Calculated properties

CuFCl (No. 216) by PBEsol => calculated band gap 0.00 eV
CsRbAg4I6 (Amm2), -1.2% uniaxial strain along [010] by PBEsol => calculated band gap 2.13 eV
marcasite-type ruthenium diarsenide by PBEsol => calculated band gap 0.44 eV [experiment: optical gap = 0.8 eV (300 K, direct, approximate)]
Mg2SSe (P-4m2), +1.6% uniaxial strain along [001], other dimensions held by GW (G₀W₀@PBE) => calculated band gap 4.19 eV
HfPt5 (F-43m), at 10 GPa by LDA => calculated band gap 0.00 eV
GaAlAsSb (No. 25) by PBEsol => calculated band gap 0.00 eV
baddeleyite-type hafnia, +3% uniaxial strain along [100] by TPSS => calculated band gap 3.96 eV [experiment: unstrained HfO2 (monoclinic, P21/c): band gap = 6.0 eV (approximate)]
PbGeAs2 (No. 156) by PBE => calculated band gap 0.00 eV
barium sulfate (BaSO4) (No. 63) by r2SCAN => calculated band gap 6.37 eV
Al2InGa3N3P3 (No. 157) by HSEsol => calculated band gap 0.00 eV
WZr3S2Se6 (No. 156) by HSEsol => calculated band gap 0.00 eV
HfZrTiO6 (P3m1) by HSE06 => calculated band gap 3.34 eV
MgZnSe2 (P3m1) by HSE06@PBE => calculated band gap 2.77 eV
rutile tin dioxide, +1% biaxial strain in the (001) plane by PBE0@PBE => calculated band gap 3.44 eV [experiment: SnO2 (P42/mnm): band gap = 3.5 eV (n-type electrode)]
orthorhombic BTO, +3% uniaxial strain along [010], other dimensions held by GW (G₀W₀@PBE) => calculated band gap 3.96 eV [experiment: unstrained BaTiO3 (P4mm): band gap = 3.2 eV]
SnSi4C2Ge3 (No. 8), -2% biaxial strain in the (001) plane by PBE+D3 => calculated band gap 0.00 eV
Al2B4N3P3 (Amm2) by HSE06@PBE => calculated band gap 1.04 eV
bismuth scandate (BiScO3) (No. 156) by GW (G₀W₀@LDA) => calculated band gap 2.26 eV
mercury telluride (HgTe) (No. 216) by B3LYP => calculated band gap 0.51 eV [experiment: band gap = 0 eV (a semimetal, at an unstated temperature)]
BaAl2HfO6 (No. 123), at 7.5 GPa by HSE06@PBE => calculated band gap 3.86 eV
ScGe2SbTe5 (No. 156) by rev-vdW-DF2 => calculated band gap 0.38 eV
WPtS2Se2 (No. 12), at 2 GPa by LDA => calculated band gap 0.00 eV
Mg2AsI (No. 156), -2.25% biaxial strain in the (10-10) plane by GW (G₀W₀@PBE) => calculated band gap 2.43 eV
Pt2Au2CdGe (No. 187) by PBEsol => calculated band gap 0.00 eV
hexagonal boron nitride, +3% uniaxial strain along [11-20], other dimensions held by HSE06@PBE => calculated band gap 4.62 eV [experiment: unstrained BN (hexagonal, P63/mmc): band gap = 5.97 eV (bulk)]
Ba3Al2Si2 (No. 71), +3% biaxial strain in the (100) plane, other dimensions held by PBE => calculated band gap 0.00 eV
indium monoselenide (InSe), 2D sheet by HSE06@PBE => calculated band gap 2.04 eV
Au2Ag3In5Ga2 (No. 8) by r2SCAN => calculated band gap 0.00 eV
AgO4I (No. 121), +2.4% biaxial strain in the (001) plane by PBE+D3(BJ) => calculated band gap 0.19 eV [experiment: unstrained AgO4I (I41/a): optical gap = 1.69 eV (powder, direct, UV-vis diffuse reflectance)]
zinc-blende aluminum arsenide, -0.5% biaxial strain in the (001) plane by HSE06@PBE => calculated band gap 2.10 eV [experiment: unstrained AlAs (F-43m): band gap = 2.17 eV (300 K, indirect)]
Ge2Si5C5 (No. 156) by SCAN => calculated band gap 0.00 eV
Ge2N2O (No. 36), -1.6% biaxial strain in the (001) plane by PBEsol => calculated band gap 2.90 eV